When Cs6OCl4 in R-3c is calculated with DFT (PBE), the theoretical minimum vertical band gap is 2.055 eV.
When a sheet of GeSe (+1.5% biaxial strain in its plane) is calculated with HSEsol, the theoretical minimum vertical band gap is 1.376 eV.
When O₂SeSr₃ in P3̄m1 is calculated with HSE06@PBE, the theoretical minimum vertical band gap is 2.897 eV.
We ran DFT (PBE) on cubic perovskite PbSnO3 in Pm-3m (+2% uniaxial strain along [001]) and found that its theoretical minimum vertical band gap is 2.339 eV. As measured, unstrained PbSnO3 (Fd-3m) has a band gap of 2.8 eV (powder, UV-vis diffuse reflectance).